First-principles data

Q: What does HSE12s give for ZrS (space group P4/nmm, No. 129) (biaxial ε∥ = -1.6%, (110) plane)?
A: The density of states N(E) averaged over approximately EF ± 0.2 eV is 0.528 states/eV per atom.

Q: What does HSEsol give for CaPtNiGa2 (space group I-4m2, No. 119)?
A: The computed band gap is 0.00 eV.

Q: What does r²SCAN give for Ge9C (space group R3m, No. 160) (+0.8% strain applied along the [0001] axis)?
A: The mean atomic volume is 20.8 Å³/atom.

Task: estimate the GGA-PBEsol result for Y4CS3 (space group I4/mmm, No. 139).
Answer: computed band gap 0.00 eV

Task: estimate the GGA-PBEsol result for Sn4CdPbS2Te4 (space group Cm).
Answer: mean radius of the first coordination shell around the cadmium site 2.698 Å

Task: estimate the r2SCAN-L result for YPt2B2C (space group I4/mmm, No. 139).
Answer: mean atomic volume 13.0 Å³/atom

Task: estimate the r²SCAN result for BAs (space group R-3m, No. 166).
Answer: computed band gap 0.48 eV
As measured, BAs (cubic (zinc blende), F-43m) has a band gap of 1.82 eV (single crystal, 300 K, UV-visible absorption).

Q: What does LAK give for MgGaAlSeS2Te (space group P1, No. 1)?
A: The computed band gap is 2.62 eV.

Q: What does HSE give for KBrCl2 (space group P6_3/mmc, No. 194)?
A: The computed minimum direct energy gap is 3.696 eV.

Q: What does HSE give for VNi5 (space group C2/m, No. 12) (+1.5% strain applied along the [001] axis)?
A: The density of states N(E) averaged over approximately EF ± 0.2 eV is 0.516 states/eV per atom, the strain energy is 1.351 meV atom⁻¹ and the σ (uniaxial, tension positive) is 2.739 GPa.

Q: What does HSE give for c-Zr3N4 (space group I-43d, No. 220) (biaxial ε∥ = +1%, (110) plane)?
A: The computed band gap is 1.53 eV.
Experimentally, unstrained Zr3N4 (cubic Th3P4 type, I-43d) has a band gap of 1.6 eV (direct; spectroscopy combined with theory, soft X-ray spectroscopy).

Q: What does PET-OMAD-S (machine-learned potential) give for CdGa4P4Se (space group R3m, No. 160)?
A: The K0 is 72 GPa.

Task: estimate the HSE result for Fr6Se2IBr (space group P-6m2, No. 187) (biaxial ε∥ = +1%, (0001) plane).
Answer: computed band gap 2.01 eV

Task: estimate the HSE12s+SOC result for SrCaPd2Si2 (space group P4mm, No. 99).
Answer: density of states N(E) averaged over approximately EF ± 0.2 eV 0.557 states/eV per atom

Task: estimate the r2SCAN+rVV10 result for Pb2Te3 (space group R-3m, No. 166).
Answer: ρ 7.928 g/cm^3, mean nearest-neighbour distance 3.128 Å, a-axis lattice constant 4.496 Å, cell parameter along the c axis 28.62 Å and ⟨d⟩ from the Pb site to its 6 NNs 3.173 Å

Task: estimate the PBEsol+DMFT result for CoSnF6 (space group R-3, No. 148).
Answer: maximum long-time d-shell magnetic moment in the paramagnetic phase 2.918 μ_B and largest instantaneous d-shell moment m_inst 2.933 μ_B

Q: What does LDA give for In3PBi2 (space group P3m1, No. 156)?
A: The lowest Γ-point phonon frequency excluding acoustic modes (imaginary reported as negative) is 21.69 cm-1.

Q: What does r2SCAN+D3(BJ) give for ZrPt2S6 (space group C2/m, No. 12)?
A: The hole conductivity effective mass (directional harmonic mean) is 1.448 m₀.

Q: What does optPBE-vdW give for W2P3 (space group P6_3/mmc, No. 194)?
A: The formation energy from the elements is -0.13 eV atom⁻¹.

Task: estimate the r²SCAN result for InCu2Bi (space group Pm, No. 6) (at 8 GPa).
Answer: mean atomic volume 17.7 Å³/atom

Q: What does HSE give for Mo2SiGe (space group Pmmm, No. 47)?
A: The formation energy from the elements is 0.14 eV atom⁻¹.

Task: estimate the HSE06+BSE result for TlPF6 (space group R-3m, No. 166).
Answer: binding energy of the first direct exciton 1.461 eV, lowest dipole-allowed exciton energy 6.115 eV and index of refraction at 589 nm (excitons included) 1.653

Q: What does r²SCAN give for Pd2Cu2Zn (space group I4/mmm, No. 139)?
A: The density of states N(E) averaged over approximately EF ± 0.2 eV is 0.237 states/eV per atom.

Q: What does SevenNet-l3i5 (machine-learned potential) give for ε-Cu3Sn (space group Pmmn, No. 59) (biaxial ε∥ = +1.6%, (001) plane)?
A: The strain energy is 2.038 meV atom⁻¹ and the average in-plane normal stress (+ tensile, − compressive) is 1.382 GPa.